DFT results

Q: What does DFT (r2SCAN) give for Pt3Si in Pnma?
A: The mean atomic volume is 14.8 Å³ per atom.

Q: What does DFT (r2SCAN) give for trigonal Ca$_2$SrO$_3$ in P-3m1?
A: The mean atomic volume is 14.8 Å³ per atom.

Task: estimate the DFT (r2SCAN) result for Zr2Fe in I4/mcm.
Answer: mean atomic volume 19.0 Å³ per atom
In the lab, Zr2Fe (I4/mcm) shows a volume of 19.01 Å³/atom (diffraction).

Task: estimate the r2SCAN+rVV10 result for tetragonal BeCu$_2$GeSe$_4$ in I-4.
Answer: mean atomic volume 20.0 Å³ per atom

Task: estimate the DFT (r2SCAN) result for tetragonal In$_4$MgSc$_3$ in I4/mmm.
Answer: mean atomic volume 22.1 Å³ per atom

Task: estimate the r2SCAN+rVV10 result for cubic zinc selenide.
Answer: mean atomic volume 22.4 Å³ per atom
Measurements on ZnSe (F-43m) find a volume of 22.76 Å³/atom (diffraction).

Task: estimate the DFT (r2SCAN) result for Rh7Ir2 in P-31m.
Answer: mean atomic volume 13.8 Å³ per atom

Task: estimate the DFT (r2SCAN) result for Th3Ge2 in P4/mbm.
Answer: mean atomic volume 26.6 Å³ per atom
Experimentally, it has a volume of 26.51 Å³/atom (diffraction).

Task: estimate the DFT (r2SCAN) result for tetragonal In$_3$CuSb$_2$Te$_2$ in P-4m2.
Answer: mean atomic volume 32.8 Å³ per atom

Task: estimate the r2SCAN+rVV10 result for orthorhombic CdBaS$_2$ in Pnma.
Answer: mean atomic volume 26.3 Å³ per atom
In the lab, it shows a volume of 26.38 Å³/atom (diffraction).

Q: What does DFT (r2SCAN) give for monoclinic Sn$_3$Ca$_2$O$_8$ in C2/m?
A: The mean atomic volume is 13.9 Å³ per atom.

Q: What does DFT (r2SCAN) give for α-titanium aluminum carbide 312?
A: The mean atomic volume is 12.7 Å³ per atom.

Task: estimate the DFT (r2SCAN) result for cubic indium nitride (InN) in F-43m.
Answer: mean atomic volume 15.6 Å³ per atom
In experiments on InN (P63mc), the volume is 15.39 Å³/atom (diffraction).

Task: estimate the DFT (r2SCAN) result for CrB-type scandium monosilicide.
Answer: mean atomic volume 18.1 Å³ per atom

Task: estimate the r2SCAN+rVV10 result for monoclinic RaGeS$_3$ in P2$_1$/c.
Answer: mean atomic volume 27.6 Å³ per atom

Q: What does r2SCAN+rVV10 give for tetragonal BiCaO$_2$I in I4mm?
A: The mean atomic volume is 21.0 Å³ per atom.

Q: What does DFT (r2SCAN) give for Sc4Pb2O in I4/mmm?
A: The mean atomic volume is 20.8 Å³ per atom.

Task: estimate the DFT (r2SCAN) result for InHf3N2 in P63/mmc.
Answer: mean atomic volume 14.9 Å³ per atom

Q: What does DFT (r2SCAN) give for orthorhombic Pd$_2$Ir in Cmcm?
A: The mean atomic volume is 14.6 Å³ per atom.

Q: What does DFT (r2SCAN) give for tetragonal Ti$_8$N$_5$ in P-4m2?
A: The mean atomic volume is 11.5 Å³ per atom.

Task: estimate the DFT (r2SCAN) result for chalcopyrite-type zinc germanium phosphide.
Answer: mean atomic volume 19.9 Å³ per atom
In experiments on it, the volume is 20.05 Å³/atom (diffraction).

Q: What does DFT (r2SCAN) give for B2 RhGa in Pm-3m?
A: The mean atomic volume is 13.5 Å³ per atom.
When RhGa (Pm-3m) is measured, the volume is 13.55 Å³/atom (diffraction).

Task: estimate the DFT (r2SCAN) result for MAX-phase InZr$_2$N.
Answer: mean atomic volume 17.5 Å³ per atom

Task: estimate the DFT (r2SCAN) result for tetragonal AlW in P4/nmm.
Answer: mean atomic volume 15.3 Å³ per atom